DFT results

| compound | space group | system | theory | remark | result | experimental value |
|---|---|---|---|---|---|---|
| spinel zinc gallate | - | - | AM05 | - | hole mass (harmonic mean over directions) 1.628 m_e | - |
| tetragonal SrTiO3 | I4/mcm | at 3 GPa | AM05 | - | theoretical smallest direct gap 1.887 eV | SrTiO3 (perovskite, I4/mcm) at ambient pressure: band gap = 3.26 eV (single crystal, 3 K, optical absorption) |
| PtAu2Ni4 | Cmmm | - | MACE-MPA-0 (machine-learned potential) | - | formation energy 0.1 eV/atom | - |
| AgAu5P | P4/mmm | - | PBEsol | - | bulk modulus 140 GPa | - |
| Ba2CdWO6 | Fm-3m | on the lattice of Ba2ZnWO6 | HSE06 | - | theoretical smallest direct gap 4.856 eV | - |
| ZnSc2SnO6 | R3 | - | HSE06 | - | theoretical smallest direct gap 4.790 eV; hole mass (harmonic mean over directions) 1.938 m_e | - |
| MnCu4Hg5 | P4/mmm | +1.2% biaxial strain in the (001) plane | r²SCAN | doubtful | energy relative to the unstrained cell 1.377 meV/atom | - |
| Hf7W6O30 | P3 | - | MACE-MPA-0 (machine-learned potential) | without LO-TO splitting | highest zone-center phonon 882 cm-1 | - |